Simulation summary

HSE06@PBE predicts that YNaCs2Br6 [Fm-3m] (in the Cs2NaYCl6 lattice) has a calculated minimum direct energy gap of 5.492 eV.
GFN1-xTB (tight binding) gives 2H-carborundum [P63mc] (+1.6% (11-20) biaxial strain, out-of-plane dimension fixed) a calculated minimum direct energy gap of 4.074 eV. Experiment gives unstrained SiC (cubic, F-43m) a smallest direct gap of 6.0 eV (300 K).
DFT (PBEsol) gives GaInP2 [P3m1] a calculated minimum direct energy gap of 0.608 eV. As measured, Ga0.5In0.5P (alloy, F-43m) has a band gap of 1.98 eV.
WC predicts that Al3PAs2 [P3m1] has a calculated minimum direct energy gap of 2.074 eV.
GW (G0W0 from PBEsol) gives sphalerite-type cadmium(II) telluride (+2% (001) biaxial strain, out-of-plane dimension fixed) a calculated minimum direct energy gap of 1.131 eV. In the lab, unstrained CdTe (zincblende, F-43m) shows a band gap of 1.49 eV (298 K, direct).
DFT (PBE) gives rutile-type silicon(IV) oxide (uniaxially strained by +2% along [100]) a calculated minimum direct energy gap of 5.426 eV. In experiments on unstrained SiO2 (P42/mnm), the optical gap is 8.75 eV (single crystal, 290 K, optical absorption threshold).
DFT-LDA predicts that wurtzite AlN [P63mc] has a calculated minimum direct energy gap of 4.373 eV. In the lab, AlN (P63mc) shows a band gap of 6.23 eV (wurtzite, direct).
GW (G0W0 from PBE) predicts that InBN2 [P-4m2] (-2% biaxial strain in the (001) plane) has a calculated minimum direct energy gap of 1.437 eV.